Computed values

InF3 (Pm-3m) by PET-MAD-S 1.6 (machine-learned potential) -> atomic volume 17.6 Å3/atom; vs experiment: InF3 (R-3c): volume 15.19 Å³/atom (diffraction)
gamma-magnesium hydride, -2% biaxial strain parallel to (001) by DFT (PBE) -> atomic volume 9.7 Å3/atom; vs experiment: unstrained MgH2 (P42/mnm): volume 10.27 Å³/atom (diffraction)
monoclinic potassium hexachlorotellurate by DFT (r2SCAN) -> atomic volume 29.8 Å3/atom; vs experiment: K2TeCl6 (Fm-3m): volume 28.96 Å³/atom (diffraction)
Ga$_{4}$B$_{2}$N$_{3}$P$_{3}$ (P3m1), at 1.5 GPa by rev-vdW-DF2 -> atomic volume 13.1 Å3/atom
PdN$_{6}$H$_{12}$O$_{4}$ (C2/m) by rev-vdW-DF2 (remark: doubtful: two programs disagree under rev-vdW-DF2) -> atomic volume 8.7 Å3/atom
SnAuIn$_{3}$ (Cm), -2.4% biaxial strain parallel to (001) by DFT (PBEsol) -> atomic volume 23.6 Å3/atom
ZrTaNbN3 (Imm2) by DFT (r2SCAN) -> atomic volume 11.2 Å3/atom
PbZnSnSe4 (I-4) by DFT (r2SCAN) -> atomic volume 31.5 Å3/atom
MgZnSn2O6 (R3), at 6 GPa by rigid-ion Morse (force field) -> atomic volume 10.9 Å3/atom
Sn$_{2}$Au$_{3}$Ag$_{3}$ (P-6m2) by DFT (PBEsol) -> atomic volume 18.3 Å3/atom
HfTi2Mo3N6 (P3m1) by DFT (r2SCAN) -> atomic volume 10.2 Å3/atom
YAH (yttrium orthoaluminate), at 4 GPa by DFT (r2SCAN) -> atomic volume 11.5 Å3/atom; vs experiment: YAlO3 (P63/mmc) at ambient pressure: volume 12.34 Å³/atom (diffraction)
kotoite (Mg$_{3}$B$_{2}$O$_{6}$), +1.5% biaxial strain parallel to (010) by DFT (PBEsol) -> atomic volume 9.5 Å3/atom; vs experiment: unstrained Mg3B2O6 (Pnnm): volume 9.29 Å³/atom (diffraction)
CuAuCo (P3m1) by DFT (PBE) -> atomic volume 14.0 Å3/atom
HfSnSe2Te2 (Pm), +1.2% biaxial strain in the (100) plane by rev-vdW-DF2 -> atomic volume 29.4 Å3/atom
molybdenum, Fmmm input geometry by DFT (PBEsol) -> atomic volume 15.3 Å3/atom; vs experiment: volume 15.59 Å³/atom (diffraction)
yttrium nickel borocarbide (I4/mmm), at 5 GPa by DFT (PBEsol) -> atomic volume 10.3 Å3/atom
CuW$_{3}$ (Cmmm), at 4.5 GPa by DFT (PBEsol) -> atomic volume 14.5 Å3/atom
In2ScAlO6 (R-3) by SevenNet-l3i5 (machine-learned potential) -> atomic volume 11.6 Å3/atom
CdBiS2Cl (Pnma), -2% biaxial strain in the (100) plane by PET-OMat-S (machine-learned potential) -> atomic volume 24.4 Å3/atom; vs experiment: unstrained CdBiS2Cl (Pnma): volume 23.76 Å³/atom (293 K, diffraction)
HfSi$_{3}$C$_{2}$Ge$_{2}$ (P3m1), at 8 GPa by MACE-MPA-0 (machine-learned potential) -> atomic volume 14.2 Å3/atom
ordered Na$_{0.5}$Li$_{0.5}$WO$_{2}$ (C2/m), +1.5% axial strain in the [010] direction by DFT (PBEsol) -> atomic volume 10.0 Å3/atom
Al$_{2}$W$_{3}$Hf$_{3}$C$_{4}$ (P3m1) by SevenNet-l3i5 (machine-learned potential) -> atomic volume 14.0 Å3/atom
WTiHf$_{2}$Si$_{8}$ (C222) by PET-OMAD-S (machine-learned potential) -> atomic volume 14.6 Å3/atom
layered perovskite TiLaLiO$_{4}$, -0.75% biaxial strain parallel to (001) by PBE+D3(BJ) -> atomic volume 12.1 Å3/atom; vs experiment: unstrained TiLaLiO4 (P4/nmm): volume 12.28 Å³/atom (diffraction)
lithium hydride (Fm-3m), +1% axial strain in the [111] direction by PET-MAD-S 1.6+D3(BJ) (machine-learned potential) -> atomic volume 7.7 Å3/atom; vs experiment: unstrained LiH (Fm-3m): volume 8.45 Å³/atom (diffraction)
cubic BaZrO3 (Pm-3m), started as R3m by DFT (r2SCAN) -> atomic volume 14.9 Å3/atom; vs experiment: volume 14.73 Å³/atom (diffraction)
SnMgO$_{2}$ (P4mm) by MACE-MPA-0+D3(BJ) (machine-learned potential) -> atomic volume 17.1 Å3/atom
YAl3O6 (R3), +0.8% uniaxial strain along [0001] by PET-OMAD-S (machine-learned potential) -> atomic volume 9.7 Å3/atom
TiZnPbS$_{4}$ (R3m) by DFT (LDA) -> atomic volume 21.3 Å3/atom
Mn3Co3Ga2 (R-3m) by DFT (PBE) (remark: doubtful) -> atomic volume 12.3 Å3/atom
AlCu$_{2}$Ti$_{3}$ (Pmmn), +1.6% axial strain in the [010] direction by DFT (r2SCAN) -> atomic volume 15.0 Å3/atom